formula & space group & experiment & functional & bulk modulus B [GPa] \\
\hline
hexagonal YHg₃ intermetallic & #194 & - & r2SCAN & 70 \\
MnNiSb2 & P-3m1 & - & r2SCAN & 78 \\
monoclinic thorium tungstate & #15 & - & r2SCAN & 83 \\
Ta5Al3B & P63/mcm & - & r2SCAN & 195 \\
cubic Na₁₂Hg intermetallic & #204 & - & r2SCAN & 9 \\
rhombohedral magnesium orthovanadate & #166 & - & r2SCAN & 126 \\
trigonal silicon telluride & #162 & - & r2SCAN+rVV10 & 32 \\
monoclinic sodium bismuth oxide (Na₃BiO₄) & #13 & - & r2SCAN & 69 \\
orthorhombic Pd₃Ag₄ intermetallic & #71 & - & r2SCAN & 135 \\
triclinic aluminum tin oxide (Al₂Sn₄O₁₁) & #2 & - & r2SCAN+rVV10 & 157 \\
tetragonal TiV₂ intermetallic & #139 & - & PBEsol & 158 \\
Hf4CuN2 & Cmcm & - & r2SCAN & 201 \\
triclinic F₃GeTl & #1 & - & r2SCAN & 10 \\
tetragonal magnesium tantalum nitride (MgTaN₂) & #141 & - & r2SCAN & 263 \\
Tl2GeS3 & P-1 & - & r2SCAN & 17 \\
orthorhombic LiSr₃Tl intermetallic & #63 & - & r2SCAN & 19 \\
monoclinic O₈S₂Si & #15 & - & r2SCAN+rVV10 & 23 \\
cubic Ho₆Cu₁₆Al₇ intermetallic & #225 & - & r2SCAN & 105 \\
cubic barium bismuth oxide (Ba₃BiO) & #221 & - & r2SCAN+rVV10 & 43 \\
Mn3Fe4(PO4)6 & P-1 & - & r2SCAN+U & 94 \\
monoclinic zinc scandium gallium oxide (ZnScGaO₄) & #10 & - & r2SCAN & 176 \\
cubic cadmium zinc selenide (Cd₃ZnSe₄) & #215 & - & r2SCAN & 55 \\
tetragonal As₄CdSi₂Zn & #82 & - & r2SCAN+rVV10 & 75 \\
tetragonal yttrium orthovanadate & #141 & bulk modulus 130 GPa (powder, high-pressure X-ray diffraction in nitrogen) & r2SCAN+rVV10 & 144 \\